Q: What does HSE06@PBE give for GaAl2Sb3 [#44] (+2% strain applied along the [010] axis)?
A: The theoretical Eg (direct) is 1.173 eV.

Q: What does PET-OMAD-S+D3(BJ) (machine-learned potential) give for Mg4SSe2Te [#25]?
A: The G_Hill is 12.38 GPa and the Young's modulus E in the Hill approximation is 34.20 GPa.

Task: estimate the PET-MAD-S 1.6 (machine-learned potential) result for L12 PaIr3 ((001)-plane biaxial strain: +1.2%).
Answer: volume 17 Å3/atom
Measurements on unstrained PaIr3 (Pm-3m) find a volume of 16.57 Å³/atom (diffraction).

Task: estimate the DFT-PBE result for Ca2NCl [#164].
Answer: density 2.759 g/cm3, avg. NN distance rNN 2.584 Å, lattice parameter along the a axis 3.616 Å, lattice constant c 6.890 Å and ⟨d⟩ from the Cl site to its 6 NNs 3.023 Å

Q: What does PET-MAD-S 1.6 (machine-learned potential) give for TaSi7C8 [#160]?
A: The G_Hill is 152.1 GPa, the Young's modulus E in the Hill approximation is 365.8 GPa, the c11 is 442.0 GPa, the c12 is 87.48 GPa, the c13 is 72.59 GPa and the c33 is 495.4 GPa.

Q: What does PET-OMat-S (machine-learned potential) give for InGa4Sb5 [#160]?
A: The volume is 31 Å3/atom.

Task: estimate the SevenNet-0 (machine-learned potential) result for HfAlC2 [R-3m].
Answer: volume 11 Å3/atom

Task: estimate the HSE06@PBE result for HfZr3O8 [#115] (uniaxial [001] strain of +3.6%, laterally clamped).
Answer: theoretical Eg (direct) 6.234 eV

Q: What does DFT-PBE give for BaAu4As2 [#166]?
A: The theoretical E_gap is 0.0 eV.

Task: estimate the DFT-r2SCAN result for BiSe [P63/mmc] (remark: doubtful).
Answer: N(E) within ~0.2 eV of EF 0.532 states/eV per atom and Fermi-surface average of vF 6.927 10⁵ m/s

Task: estimate the DFT-PBE result for CoHfO3 [R3c] (on the lattice of MnHfO3) (remark: doubtful: the run may have ended in a false, metastable or unconverged electronic or spin state).
Answer: N(E) within ~0.2 eV of EF 1.133 states/eV per atom and maximum site-projected spin moment 2.402 μB

Q: What does DFT-PBE give for LuSbPNF2 [Pm] (+2.4% biaxial strain in the (010) plane)?
A: The longest Lu–X distance (X = first-shell neighbor) is 2.265 Å and the strain perpendicular to the (010) plane is -0.977 %.